N3SO2F in Cc, at 0.5 GPa by LDA -> mean atomic volume 12.6 Å³/atom
Ni3In in I4/mmm by PBEsol -> mean atomic volume 12.5 Å³/atom
CaGe2P2 in No. 12 by rVV10 -> mean atomic volume 21.9 Å³/atom
Ni3C in No. 167, (0001) biaxial strain, ε = -1.2% by HSE06 -> mean atomic volume 9.4 Å³/atom
SrZnO2 in R-3m, -1.2% biaxial strain in the (0001) plane by SevenNet-0 (machine-learned potential) -> mean atomic volume 19.3 Å³/atom [lab value: unstrained SrZnO2 (Pnma): volume 13.90 Å³/atom (diffraction)]
ordered Sn0.25Si0.25Ge0.5 in No. 156, uniaxial [1-100] strain of +4.5% by HSE06 -> mean atomic volume 25.6 Å³/atom
MgZrRu4 in No. 216, (001) biaxial strain, ε = +3% by BLYP -> mean atomic volume 17.3 Å³/atom
NbTa3CN3 in No. 156 by PET-OMat-S (machine-learned potential) -> mean atomic volume 11.1 Å³/atom
SrCa2Sb2 in P-3m1 by LDA -> mean atomic volume 33.8 Å³/atom
Ta5In3 in No. 65 by PBEsol -> mean atomic volume 18.6 Å³/atom
NaZnCl3 in R-3 by HISS -> mean atomic volume 22.2 Å³/atom
černýite (Cu2CdSnS4), pressurized to 6 GPa by PET-MAD-S 1.6 (machine-learned potential) -> mean atomic volume 19.7 Å³/atom